When Bi3TeO9B in No. 173 (structure from r2SCAN relaxation) is calculated with G₀W₀@HSE06, the theoretical least direct gap is 4.96 eV.

We ran r2SCAN on AlO(OH) in Pmn21 and found that its elastic constant C33 is 359 GPa, its elastic constant C44 is 170 GPa and its elastic constant C66 is 131 GPa.

Experimentally, MoSe2 (P63/mmc) has a band gap of 1.2 eV (single crystal, optical absorption). We ran G₀W₀@r²SCAN, plus r²SCAN's shift by spin-orbit coupling on 2H-molybdenum diselenide in No. 194 (r2SCAN+rVV10 optimized structure) and found that its theoretical band gap is 1.27 eV.

Experimentally, Ba2YCu3O7 (Pmmm) has a formation enthalpy of -2660 kJ/mol (solution calorimetry). When YBCO (Ba2YCu3O7) is calculated with r2SCAN, the formation energy is -2.06 eV per atom.

As measured, TaN (Fm-3m) has a = 4.33 Å (cubic). We ran r2SCAN on δ-tantalum nitride in No. 225 and found that its lattice constant a is 4.396 Å.

When LiBaF3 (Pm-3m) is measured, the band gap is 9.8 eV. We ran r²SCAN0 on inverse perovskite lithium barium fluoride and found that its theoretical band gap is 10.00 eV.

When pyrite-type ruthenium dioxide is calculated with SCAN, the spin moment of Ru is 0.72 μB.

When MnP-type iridium monosilicide in No. 62 is calculated with r²SCAN, corrected for spin-orbit coupling, the theoretical band gap is 0.00 eV.

Experimentally, Ba3P3O10Cl (Pca21) has a = 14.277, b = 5.597, c = 14.159 Å (293 K, diffraction, on the paper's own axes). We ran optB86b-vdW on Ba3P3O10Cl in No. 29 and found that its lattice constant a is 14.203 Å, its lattice constant b is 5.574 Å and its lattice constant c is 14.189 Å.

When GaFeCo2 (Fm-3m) is measured, the volume is 11.80 Å³/atom (diffraction). When Heusler GaFeCo2 is calculated with r²SCAN0, the volume is 12.6 Å³ per atom.

Experimentally, LuMnO3 (P63cm) has a = 6.046, c = 11.41 Å (hexagonal). We ran r²SCANh on hexagonal lutetium manganite in No. 185 and found that its lattice constant a is 6.013 Å and its lattice constant c is 11.352 Å.

When SnMn3 in No. 194 is calculated with r2SCAN (remark: in its own antiferromagnetic order), the magnetic moment is 0.00 μB per atom.

Experimentally, Fe3Al (Fm-3m) has a bulk modulus of 147 GPa (sound velocities). When Fe3Al in Fm-3m is calculated with vdW-DF-cx, the bulk modulus is 191 GPa.

Experimentally, BiI3 (R-3) has a formation enthalpy of -151 kJ/mol (298 K). When rhombohedral BiI3 in R-3 is calculated with vdW-DF3-opt2, the formation energy is -0.44 eV per atom.

Experimentally, Sn (Fd-3m) has a zone-centre LO phonon of 197 cm⁻¹ (α, 300 K). We ran PET-OMat, harmonic, on a structure that the potential relaxed and DFT didn't on α-tin in No. 227 (remark: the same as without the splitting, since it has no polar mode) and found that its highest phonon at Γ with LO-TO splitting is 178 cm⁻¹.

We ran rVV10 on europium oxysulfate in No. 15 and found that its lattice constant a is 13.836 Å, its lattice constant b is 4.238 Å, its lattice constant c is 8.225 Å and its cell angle β is 107.57 degrees.

As measured, CaB6 (Pm-3m) has a formation enthalpy of -28.6 kcal/mol (298 K). When calcium hexaboride in No. 221 is calculated with vdW-DF-cx, the formation energy is -0.41 eV per atom.

When spinel zinc thiochromite is calculated with PBE+D3 (remark: D3 may have made this false), the highest phonon at Γ with LO-TO splitting is 380 cm⁻¹.

We ran r²SCANh on strontium germanate in No. 221 and found that its isotropic shear modulus is 141 GPa, its isotropic Young's modulus is 344 GPa, its isotropic Poisson's ratio is 0.216, its elastic constant C11 is 346 GPa, its elastic constant C12 is 130 GPa and its elastic constant C13 is 130 GPa.

When zinc tungstate in No. 13 (r2SCAN+rVV10 optimized structure) is calculated with r2SCAN, the electronic permittivity is 4.94.

In the lab, SiP2O7 (Pa-3) shows a highest zone-centre phonon of 1234 cm⁻¹ (cubic, polycrystal, Ag mode, Raman spectroscopy). We ran PET-OMat, harmonic, on a structure that the potential relaxed and DFT didn't on cubic silicon pyrophosphate in No. 205 (remark: without LO-TO splitting) and found that its highest zone-center phonon is 1306 cm⁻¹.

In the lab, Ag2Y (I4/mmm) shows a = 3.701, c = 9.201 Å (MoSi2 type). When Ag2Y in No. 139 is calculated with B3LYP, the lattice constant a is 3.813 Å and the lattice constant c is 9.274 Å.

We ran B3LYP on NdAlO3 in R-3c (remark: of the electrons alone, at long wavelengths) and found that its refractive index is 2.00 and its birefringence is 0.0271.

We ran PBEsol on C15 Fe2Gd in No. 227 and found that its spin moment of Fe is 1.74 μB.